First-principles data

Formula; Symmetry; Case; Functional; Remark; Result; experiment
trigonal LaTiO3 (lanthanum titanium trioxide); P3m1; at the lattice parameters of LaScO3; HSEsol; -; maximum atom-resolved spin moment 0.685 Bohr magnetons; unstrained LaTiO3 (orthorhombic, Pnma): ordered moment = 0.46 μB (for Ti)
Ga8Se7S; P3m1; -; SevenNet-0+D3(BJ) (machine-learned potential); -; atomic volume 24.4 Å³/atom; -
monoclinic CuGaW2O8; P2; uniaxial [001] strain of -2.4%; r2SCAN; -; "a-axis length 4.647 Å; b lattice parameter 5.701 Å; unit-cell edge length c 4.807 Å; density 8.201 g/cm3; mean distance to the closest neighbouring atom 1.872 Å; shortest Cu nearest-neighbour distance 2.043 Å"; -
hexagonal GaBC; P-6m2; -; r2SCAN; -; "density 4.719 g/cm3; mean distance to the closest neighbouring atom 1.961 Å; a-axis length 2.730 Å"; -
monoclinic FeCo2PtB4; Pm; -; PBE; doubtful; density of states within about 0.2 eV of the Fermi energy 0.237 states/eV per atom; -
monoclinic Mn3Fe3Ga2; C2/m; (010) in-plane biaxial strain of +2.4%, no out-of-plane cell relaxation; optB86b-vdW; -; "density of states within about 0.2 eV of the Fermi energy 0.977 states/eV per atom; spin polarisation near the Fermi level -2.28 %; maximum atom-resolved spin moment 2.060 Bohr magnetons"; -
TiSe2; P63/mmc; at 2 GPa; PBE+D3(BJ); -; enthalpy difference with respect to the octahedral 1T structure 140.0 meV/atom; -
hexagonal HfTiO2; P-6; -; SevenNet-l3i5 (machine-learned potential); -; "shear modulus (VRH average) 99.35 GPa; modulus of elasticity (Hill average) 258.8 GPa; elastic stiffness constant C11 304.3 GPa; elastic stiffness constant C12 160.0 GPa; elastic stiffness constant C13 150.8 GPa; elastic stiffness constant C33 456.5 GPa"; -
ZrTi7Si8; Pmmm; -; PBEsol; -; "a-axis length 4.159 Å; b lattice parameter 7.321 Å; unit-cell edge length c 7.633 Å; density 4.652 g/cm3; mean distance to the closest neighbouring atom 2.614 Å; shortest Si nearest-neighbour distance 2.582 Å"; -
AsGaSe2Te; R3m; -; optB88-vdW; -; density of states within about 0.2 eV of the Fermi energy 0.147 states/eV per atom; -
cubic Cs3LuBr6; Fm-3m; -; PET-OMAD-S (machine-learned potential); -; atomic volume 43.6 Å³/atom; -
tetragonal La2NiSiO6; P4/mmm; -; SevenNet-0 (machine-learned potential); -; atomic volume 11.3 Å³/atom; -
fluorite zirconia; -; under 6 GPa; PET-OMat-S (machine-learned potential); -; atomic volume 10.9 Å³/atom; ZrO2 (Fm-3m) at ambient pressure: volume = 11.34 Å³/atom (diffraction)
scheelite-type samarium arsenate; -; -; PBEsol; -; maximum atom-resolved spin moment 4.960 Bohr magnetons; -
monoclinic Co2Ag3Al; P2/m; at the lattice parameters of Co2Ag3Cu; PBE; -; magnetization M 0.47 μ_B/atom; -
cubic Ti3InN4; Pm-3m; -; PET-OMat-S (machine-learned potential); -; lowest q = 0 optical phonon frequency ν_opt (minus sign if imaginary) 132.2 1/cm; -
monoclinic Sc3AlN4; C2/m; -0.8% isotropic strain within the (001) plane; LDA; -; "E(ε) − E(0) 2.080 meV/atom; mean biaxial stress (tension positive) -4.143 GPa"; -
FePS3 (iron phosphorus trisulfide); -; 2D form; PBE; -; maximum atom-resolved spin moment 3.400 Bohr magnetons; -
cubic Mg2TlIn; F-43m; -; r2SCAN; doubtful; Fermi velocity averaged over the Fermi surface 9.978 10⁵ m/s; -
HfTiGe2; Pmma; -; PET-MAD-S 1.6 (machine-learned potential); -; atomic volume 17.2 Å³/atom; -
FeNi3B3; Cc; +1.6% biaxial strain in the (001) plane, other dimensions held; SevenNet-l3i5 (machine-learned potential); -; "E(ε) − E(0) 7.343 meV/atom; mean biaxial stress (tension positive) 8.121 GPa"; -
trigonal In2BSb3; P-3m1; -; MS2; -; density of states within about 0.2 eV of the Fermi energy 0.439 states/eV per atom; -
anatase TiO2; I41/amd; -1.2% uniaxial strain along [001]; GFN1-xTB (tight binding); -; calculated minimum direct band gap 1.761 eV; unstrained TiO2 (anatase, I41/amd): smallest direct gap = 3.98 eV (experiment quoted from earlier work)
tetragonal Ti2PdZn; P4/mmm; -; rSCAN; -; "density of states within about 0.2 eV of the Fermi energy 1.005 states/eV per atom; Fermi velocity averaged over the Fermi surface 2.796 10⁵ m/s"; -